Calculated properties

formula, symmetry, case, expt., theory, remark, highest optical phonon frequency at Γ [1/cm]
BrCN, "Pmmn, #59", -, "highest zone-centre phonon 2190 cm⁻¹ (polycrystal, 78 K, Raman)", PET-OMat-S+D3(BJ) (machine-learned potential), without LO-TO splitting, 2220
Rh5Cu, P4/mmm, at 4 GPa, -, DFT-HSE06, without LO-TO splitting, 264
Cu₂GeHgS₂Te₂, "C2, #5", "+2% equibiaxial strain in (010), other strain components zero", -, PET-OMat-S (machine-learned potential), without LO-TO splitting, 287
SrLi2GeS2Se2, C2, +2% biaxial strain in the (001) plane, -, DFT-r2SCAN, without LO-TO splitting, 376
MgAgAs-type GePtTi, -, uniaxial strain ε = -0.75% along [110], -, DFT-r2SCAN, without LO-TO splitting, 252
InPd₃, "Pm3̄m, #221", uniaxial strain ε = +2% along [001], -, DFT-r2SCAN, without LO-TO splitting, 196
AlNaSe₃SnTe, "P1, #1", -, -, DFT-PBEsol, without LO-TO splitting, 375
PbN3Cl, P21/m, -, -, DFT-r2SCAN, without LO-TO splitting, 2099
CdMgS₂, "I4̄2d, #122", -, -, PET-OMAD-S (machine-learned potential), without LO-TO splitting, 346
AgIrSc₂, "P4/mmm, #123", -, -, DFT-r2SCAN, without LO-TO splitting, 266
As₂Li₂MgZn, "P4̄m2, #115", -, -, BEEF-vdW, without LO-TO splitting, 444
I₂MoO₂, "Cc, #9", lattice parameters set to MoO₂Br₂ values, -, r2SCAN+rVV10, without LO-TO splitting, 877
AlMo₅, "Cmmm, #65", -, -, DFT-PBEsol, without LO-TO splitting, 361
CGa₂Ti₆, "P4/mmm, #123", uniaxial strain ε = +2% along [001], -, PET-MAD-S 1.6 (machine-learned potential), without LO-TO splitting, 738
magnesium telluride, "P4₂/mnm, #136", 1 GPa, -, DFT-r2SCAN, without LO-TO splitting, 284
Mg₂Pd₂Sn, "Immm, #71", -, -, PET-OMat-S (machine-learned potential), without LO-TO splitting, 287
BeCd3O4, I-42m, -, -, MACE-MPA-0 (machine-learned potential), without LO-TO splitting, 570
MnNi₇, "Fm3̄m, #225", biaxially strained by -0.75% in the (001) plane, -, DFT-r2SCAN, without LO-TO splitting, 324
Ru₅Si₄Ta, "P4/mmm, #123", -, -, PET-MAD-S 1.6 (machine-learned potential), without LO-TO splitting, 432
AuLaPbSeTe₂, "Cmcm, #63", -, -, DFT-HSE06, without LO-TO splitting, 153
Na4ZnAs2, R-3m, -1.6% biaxial strain in the (0001) plane, -, PET-MAD-S 1.6 (machine-learned potential), without LO-TO splitting, 339
CsLi₂O₄RbZn₂, "C222, #21", uniaxial strain ε = -2% along [001], -, DFT-PBEsol, without LO-TO splitting, 566
As₂B₅P₂Sb, "Imm2, #44", -, -, DFT-PBEsol, without LO-TO splitting, 766
HgZnSe2, P-4m2, at 3 GPa, -, DFT-PBEsol, without LO-TO splitting, 226
KLi₂RbSe₂, "P4mm, #99", -, -, DFT (LDA), without LO-TO splitting, 375
spinel MgO₄V₂, "Fd3̄m, #227", uniaxial strain ε = -1.6% along [001], -, SevenNet-0 (machine-learned potential), not the ground state; without LO-TO splitting, 590
tetragonal silver tetraiodocadmate, "I4̄2m, #121", -, -, BEEF-vdW, without LO-TO splitting, 127
AgCuInMg, "F4̄3m, #216", -, -, DFT (LDA), without LO-TO splitting, 232
BaZrP2, R-3m, -, -, DFT-r2SCAN, without LO-TO splitting, 314
C₃Si₂Zr, "P3m1, #156", -, -, DFT-r2SCAN, without LO-TO splitting, 906
SSe₄Sr₅, "I4/mmm, #139", -, -, DFT-r2SCAN, without LO-TO splitting, 234
CoIr₂Ni, "C2/m, #12", "uniaxial ε_[100] = +1.5%, ε_⊥ = 0", -, MACE-MPA-0 (machine-learned potential), without LO-TO splitting, 212